Computed values

Compound	Space group	observed	Functional	Volume [Å³/atom]
LuNi4Sn	F-43m	volume 14.18 Å³/atom (diffraction)	r2SCAN	13.8
orthorhombic VO	Pmmn	VO (Fm-3m): volume 8.57 Å³/atom (diffraction)	r2SCAN+rVV10	9.6
Ta2WC2Te2	P-3m1	-	r2SCAN+rVV10	16.5
RhGe3BP4	P1	-	r2SCAN	16.4
trigonal IrOs₇B₂	P3m1	-	PBE	12.8
LuYBr6	R-3	-	r2SCAN+rVV10	31.4
tetragonal NbTa₂I₇	I4/mmm	-	r2SCAN+rVV10	34.9
tetragonal Bi₂Sr₄O	I4/mmm	-	r2SCAN+rVV10	31.2